{"formula": "tetragonal Ti2CS2", "sg": "I4/mmm", "case": "+0.5% equibiaxial strain in (001)", "xc": "LDA (VWN)", "remark": "doubtful", "mean density of states in a window of roughly ±0.2 eV centred on EF [states/eV per atom]": 0.292}
{"formula": "rutile tin dioxide", "sg": "P4_2/mnm", "xc": "HSEsol", "calculated smallest valence-to-conduction band gap at the same k-point [eV]": 2.643, "lab value": "band gap 3.6 eV (bulk)"}
{"formula": "monoclinic manganese(II) bromide (MnBr2)", "sg": "C2/m", "case": "+1.6% equibiaxial strain in (001)", "xc": "HSEsol", "calculated electronic band gap [eV]": 4.36, "lab value": "MnBr2 (P-3m1): band gap 4.4 eV (film, 1 layer, 1.7 K, scanning tunnelling spectroscopy)"}
{"formula": "tetragonal Ba3Hf2SnO9", "sg": "P4/mmm", "xc": "GGA-PBEsol", "calculated smallest valence-to-conduction band gap at the same k-point [eV]": 2.966}
{"formula": "CuAu-ordered In0.5Ga0.5Sb", "sg": "P-4m2", "xc": "GGA-PBEsol", "mean atomic volume [Å3/atom]": 31.5}
{"formula": "monoclinic ordered Ta0.5Nb0.5N", "sg": "Cm", "case": "+1.2% [001] uniaxial strain", "xc": "GGA-PBEsol", "mean density of states in a window of roughly ±0.4 eV centred on EF [states/eV per atom]": 0.133, "E_strained − E_unstrained [meV per atom]": 2.183, "uniaxial stress (tension positive) [GPa]": 5.196}
{"formula": "hexagonal LaHg2", "sg": "P6/mmm", "case": "-3% equibiaxial strain in (0001)", "xc": "GGA-PBE", "mean atomic volume [Å3/atom]": 26.5, "lab value": "unstrained LaHg2 (P6/mmm): volume 25.83 Å³/atom (diffraction)"}
{"formula": "SiSe2", "sg": "Ibam", "case": "-2.4% uniaxial strain along [001]", "xc": "PET-OMAD-S+D3(BJ) (machine-learned potential)", "E_strained − E_unstrained [meV per atom]": 4.021, "uniaxial stress (tension positive) [GPa]": -2.063}
{"formula": "MgSiS3", "case": "sheet", "xc": "r2SCAN meta-GGA", "remark": "doubtful", "electron work function [eV]": 4.87}
{"formula": "orthorhombic HfZr3Ti2N6", "sg": "Amm2", "case": "-3% equibiaxial strain in (001)", "xc": "GGA-PBEsol", "mean atomic volume [Å3/atom]": 10.6}
{"formula": "tetragonal lutetium niobate (LuNbO4)", "sg": "P-4m2", "xc": "GGA-PBEsol", "direction-averaged hole mass mh (harmonic mean) [m0]": 1.481}
{"formula": "tetragonal Sc2Te2Se", "sg": "I-4m2", "xc": "HSEsol", "calculated electronic band gap [eV]": 0.00}